DFT results

Crystal  Symmetry  System  observed  Method  Remark  Result
ordered Ca₀.₅Sr₀.₅F₂ (112̄0)  R3̄m, no. 166  5.9 Å film  -  RPBE+D3  doubtful: it includes the strain energy of another functional's geometry  surface energy 0.6 J/m²
In5NP3As  Imm2  (010) surface, 6.1 Å film  -  r2SCAN+D3(BJ)  -  surface energy 0.9 J/m²
Cu3Se2  P-421m  (100) surface, 12.8 Å film  -  GGA-PBE  -  density of states within about 0.2 eV of the Fermi level 0.733 states/eV per atom
Pd1 S1 Se1  Pca2₁, no. 29  -  -  PET-OMAD-S (machine-learned potential)  -  lowest optical phonon at the zone centre (negative if imaginary) 28.10 cm⁻¹
Al3 Co2 (100)  C2/m, no. 12  3.7 Å film  -  r²SCAN  -  computed band gap 0.0 eV
ordered Sn₀.₅Ge₀.₅ (100)  Fmmm, no. 69  8.2 Å film  -  GGA-PBE  doubtful  density of states within about 0.2 eV of the Fermi level 0.461 states/eV per atom
rock salt hafnium(IV) carbide  -  -  -  GGA-PBE  -  volume 13 Å³ per atom
ordered Zr₀.₅Ti₀.₅N  C2/m, no. 12  -  -  BLYP  -  density of states within about 0.4 eV of the Fermi level 0.420 states/eV per atom
SnSiO4  Cmmm  (010) surface, 9.7 Å film  -  PBE0@PBE  -  ionization potential 8.7 eV
Al1 As5 B4  Imm2, no. 44  -  -  HSE06@PBE  -  computed band gap 1.2 eV
InBP2  R3m  (11-20) surface, 7.4 Å film  -  rSCAN  doubtful: it includes the strain energy of another functional's geometry  surface energy 0.2 J/m²
C1 Mg1 Sn1 Te1  -  slab model of the (112̄0) surface, about 8 Å thick (on the ordered crystal's own axes), with Se for the outermost Te  -  revPBE+D3(BJ)  -  ionization potential 4.4 eV
CrMo3C2N2  P-6m2  -  -  PET-OMAD-S (machine-learned potential)  -  volume 10 Å³ per atom
pyrite-type ruthenium ditelluride  -  -  formation enthalpy -121.1 kJ/mol (powder, 298.15 K, Knudsen effusion mass spectrometry at 860-1030 K)  GGA-PBE  doubtful  formation energy -0.3 eV per atom
Ge3C5  P-43m  -  -  PBE+SOC  -  mean electron effective mass 0.34 electron masses
Ag2 Pd1 Sn1 (001)  Pmmn, no. 59  10.3 Å film  -  LDA  -  surface energy 1.1 J/m²